Computed values

Q: What does HSE06 give for cobalt monosilicide [Pnma, No. 62] (+2.4% biaxial strain in the (001) plane, other dimensions held)?
A: The theoretical bandgap energy is 0.00 eV.

Q: What does rVV10 give for Na2CdSTe [P3m1, No. 156] (+1.12% shear strain between [1-100] and [0001])?
A: The theoretical bandgap energy is 1.11 eV.

Q: What does BEEF-vdW give for RuO4 [C2/c] (at 3 GPa)?
A: The theoretical bandgap energy is 2.34 eV.

Q: What does r²SCAN give for PdAu [Pmma]?
A: The theoretical bandgap energy is 0.00 eV.

Task: estimate the HSE12 result for VFeF6 [R-3, No. 148] (+1% biaxial strain in the (0001) plane) (remark: doubtful).
Answer: theoretical bandgap energy 3.47 eV

Task: estimate the HSE06 result for Ba2La2Cu2S4TeSe [Amm2, No. 38].
Answer: theoretical bandgap energy 1.78 eV

Task: estimate the r2SCANh result for scheelite lutetium orthoniobate.
Answer: theoretical bandgap energy 5.24 eV

Q: What does HSE06 give for β-CuCNS [P63mc, No. 186] (remark: doubtful: the result may owe much to the strain of another method's geometry)?
A: The theoretical bandgap energy is 3.09 eV.
When it is measured, the band gap is 3.6 eV.

Task: estimate the DD-r2SCANH result for CsHO [Cmc21].
Answer: theoretical bandgap energy 7.47 eV

Q: What does RS-DDH give for AlBAs2 [P-4m2] (+1% biaxial strain in the (001) plane)?
A: The theoretical bandgap energy is 1.24 eV.

Q: What does optB86b-vdW give for TiNb2C2 [Immm]?
A: The theoretical bandgap energy is 0.00 eV.

Task: estimate the HSE06 result for Ti2FeIr2CuGa2 [P-4m2, No. 115].
Answer: theoretical bandgap energy 0.00 eV

Q: What does r²SCAN give for ordered Cd0.5Hg0.5S [P3m1, No. 156]?
A: The theoretical bandgap energy is 0.52 eV.

Q: What does HSE06 give for gamma-Si3N4 [Fd-3m]?
A: The theoretical bandgap energy is 4.77 eV.
Experiment gives it a band gap of 4.8 eV (c (cubic)).

Q: What does r²SCAN give for ZnPd2Cu [Fm-3m, No. 225] (+1.6% biaxial strain in the (110) plane, other dimensions held)?
A: The theoretical bandgap energy is 0.00 eV.

Q: What does HSE06 give for ordered AlP0.5As0.5 [P3m1, No. 156] (-2.4% biaxial strain in the (0001) plane)?
A: The theoretical bandgap energy is 2.24 eV.

Q: What does LDA give for Zn2Ga2O5 [R3m, No. 160]?
A: The theoretical bandgap energy is 1.29 eV.

Q: What does TM give for ordered Cd0.25Zn0.75Te [R3m, No. 160] (+4.5% uniaxial strain along [11-20], other dimensions held)?
A: The theoretical bandgap energy is 1.02 eV.

Task: estimate the WC result for RhPdZnAl [P4mm, No. 99] (on the lattice of RhPdZnGa).
Answer: theoretical bandgap energy 0.00 eV

Task: estimate the r²SCAN result for ordered Sn0.25Si0.75O2 [Cmmm, No. 65] (on the lattice of GeSi3O8).
Answer: theoretical bandgap energy 5.50 eV

Q: What does HSE06 give for YRu2Si2 [Fmmm]?
A: The theoretical bandgap energy is 0.00 eV.

Task: estimate the LDA result for CdZnGe2Sb4 [I-4, No. 82].
Answer: theoretical bandgap energy 0.00 eV

Q: What does WC give for TiAuSi2 [P4/mmm]?
A: The theoretical bandgap energy is 0.00 eV.

Task: estimate the mBJ result for ordered In0.5Al0.5P [P-4m2, No. 115].
Answer: theoretical bandgap energy 2.37 eV
When In0.5Al0.5P (alloy, F-43m) is measured, the smallest direct gap is 2.69 eV (film, 5 K).